Ca2HfZrGe2O10 (space group P-1) by HSE06+BSE -> refractive index at λ = 589 nm from the Bethe–Salpeter equation 1.993
Mg2ZnO3 (space group Immm), +0.8% uniaxial strain along [001] by HSE06+BSE -> refractive index at λ = 589 nm from the Bethe–Salpeter equation 1.954
Pb2ZrTiO6 (space group Cm, #8), -1.5% biaxial strain in the (010) plane by HSE06+BSE -> refractive index at λ = 589 nm from the Bethe–Salpeter equation 2.612 [experimental value: PbZr0.5Ti0.5O3 (alloy, P4mm): refractive index 2.54 (film, ellipsometry at 633 nm)]
RbCsTe (space group P4/nmm, #129) by G0W0+BSE -> refractive index at λ = 589 nm from the Bethe–Salpeter equation 2.200